* ordered Ge₀.₇₅Si₀.₂₅ (R3m, #160): HSE06@PBE computed band gap 0.78 eV
* MnPtSeS3, sheet: WC (remark: doubtful) electron affinity 5.60 eV
* Zr (Fm-3m), (001) surface, 4.5 Å film: MS2 density of states within about 0.2 eV of the Fermi level 1.448 states/eV per atom
* In₄N₁₂Sc₃Y₅ (I4̄m2, #119): r2SCAN+rVV10 formation energy -1.37 eV per atom
* ordered Sc₂In₀.₅Ga₀.₅ (P6̄m2, #187): DFT-LDA volume 20.3 Å³ per atom
* Al2Ga2P3As (Cm): DFT (PBE) volume 21.6 Å³ per atom
* ferroelectric orthorhombic O₂Zr (100), 10.4-Å-thick slab: DFT (PBE) ionization potential 7.29 eV
* CuAl4 (I4/m), (001) surface, 7.9 Å film: DFT (PBEsol) work function 4.32 eV
* In₂O₇Si₂ (110) (C2/m, #12), 10.4-Å-thick slab: DFT (PBEsol) electron affinity 4.99 eV
* LaSr (112̄0) (P6̄m2, #187), 9.6-Å-thick slab: optB88-vdW work function 1.48 eV
* InN₃Sc₂ (P2₁/m, #11), neutral Vac_N center (next to 1 In and 5 Sc), 24-atom supercell: DFT (PBEsol) mean outward shift of the defect site's first shell of neighbours 0.040 Å, largest shift of a host atom 0.273 Å
* GeSc₂SeTe₃ (010) (Imm2, #44), 8.6-Å-thick slab: rVV10 electron affinity 4.23 eV
* ordered ZrSe₁.₅S₀.₅ (Cm, #8), 2D form, 1L: optB86b-vdW electron affinity 5.38 eV
* PtPdNi2Si2 (P3m1): DFT (PBEsol) (remark: doubtful: it includes the strain energy of another functional's geometry) formation energy -0.49 eV per atom
* Sn2SSe3 (Cm): r2SCAN+D3(BJ) formation energy -0.47 eV per atom
* Fe2P-type GePt₂: rSCAN density of states within about 0.4 eV of the Fermi level 0.219 states/eV per atom
* GeHf₂N₂O₃ (Cmc2₁, #36): MACE-MPA-0+D3(BJ) (machine-learned potential) (remark: doubtful: the cell and its end members may not have kept one structure) energy of mixing from Hf3N2O3 and Ge3N2O3 in the Cmcm structure 105.1 meV/atom
* GaTe (R3m, #160), 2D form, 3-layer: PBE+D3(BJ) computed band gap 0.59 eV [experimental value: GaTe (C2/m): band gap 1.67 eV (nanostructure, 4 layers, room-temperature photoluminescence peak)]
* AsClGe₄S₂ (Pm, #6): rev-vdW-DF2 formation energy -0.30 eV per atom
* TaRuN (P4/nmm), (100) surface, 6.0 Å film: PET-MAD-S 1.6 (machine-learned potential) surface energy 2.99 J/m²
* Ga₃N₂P (P3m1, #156), neutral Vac_N center (site 1 of 4), 36-atom supercell: DFT (PBEsol) mean outward shift of the defect site's first shell of neighbours -0.173 Å, largest shift of a host atom 0.954 Å
* TiMo2WFe8 (P3m1): EAM (force field) elastic constant C44 77.32 GPa, highest zone-centre vibration of the computed cell 426.3 cm⁻¹, energy of mixing from TiMo3Fe8 and TiW3Fe8 in the P3m1 structure 12.72 meV/atom
* B₂Mn (P6/mmm, #191): LAK density of states within about 0.4 eV of the Fermi level 0.117 states/eV per atom, largest spin moment on one atom 3.014 μB [experimental value: ordered moment 2.6 μB (for Mn, 77 K)]
* olivine-type Al₂MgS₄, Ge_Al center (4-fold site), 1/8 substitution: DFT (PBE) computed widest gap near the Fermi level 1.783 eV, computed gap between filled and empty levels 0.000 eV [experimental value: undoped Al2MgS4 (Pnma): band gap 4.14 eV (single crystal, 300 K, optical energy gap)]